[HSE12s] (010)-oriented NiPS surface in P2_1/c, No. 14, 5.5 Å thick film (remark: doubtful): electron affinity = 5.26 eV
[r2SCAN] Ba2Bi2O2Te3 in C2/m: volume = 30.8 Å³ per atom
[HSEsol] NbW2S3TeSe2 in Cm: density of states within about 0.4 eV of the Fermi level = 0.234 states/eV per atom
[r2SCAN] NbW2Mo3 in Cmmm, neutral W vacancy, 36-atom cell: mean outward shift of the defect site's first shell of neighbours = -0.032 Å, largest shift of a host atom = 0.118 Å
[PBEsol] tin platinum oxide (SnPtO4), isolated sheet: electron affinity = 5.15 eV
[HSE06] intermetallic Nb3Ru, thin (010)-oriented layer, ~9 Å thick ({110} of the parent cubic lattice): calculated band gap = 0.00 eV
[rMS-RPBEl] (110)-oriented intermetallic CaMgAuIn surface in C2/m, No. 12, 4.1 Å thick film (remark: doubtful: it includes the strain energy of another functional's geometry): surface energy = 0.81 J/m²
[PBEsol+DMFT] GaZnCo2Ir2Ti2 in P-4m2, No. 115, substitutional Mn impurity at the Ti site (site 2 of 2), 1/8 substitution: largest lasting moment of a d shell in the paramagnet = 3.410 μB, largest instantaneous moment of a d shell = 3.597 μB
[BEEF-vdW] intermetallic NbRu2Al in Fm-3m, No. 225, substitutional Li impurity at the Al site, 1/8 substitution: density of states within about 0.4 eV of the Fermi level = 0.376 states/eV per atom
[HSE06] CdRb2Se2O6 in R-3m, No. 166: lattice constant a = 5.782 Å, lattice constant c = 19.90 Å; vs experimental value: a = 5.75, c = 19.669 Å (298 K, diffraction)
[SevenNet-0 (machine-learned potential)] NaTi2TaO6 in R-3: volume = 12.4 Å³ per atom
[r2SCAN] barium gold oxide (Ba5Au2O8) in I4/mmm, No. 139: electron effective mass = 0.58 electron masses
[r2SCAN] ScAu5 in P-62m, Ga substituting for Au (next to 10 Au and 2 Sc), 1 in 30: substitution energy = -0.23 eV
[r2SCAN] tantalum molybdenum nitride (TaMo7N8) in Cm, No. 8, neutral Mo vacancy (site 4 of 5), 32-atom supercell, elemental reference states (remark: doubtful: it includes the strain energy of another functional's geometry): formation energy = 0.93 eV
[r²SCAN+SOC] (100)-oriented intermetallic Ta4W surface in I4/m, No. 87, 10.9 Å thick film: surface energy = 3.14 J/m²
[PBEsol] W2C in P-31m, (11-20) surface, 5.2 Å film: work function = 3.99 eV; vs experimental value: W2C (phase not stated): work function = 4.58 eV (Richardson value, A = 190 A/cm2K2, thermionic emission)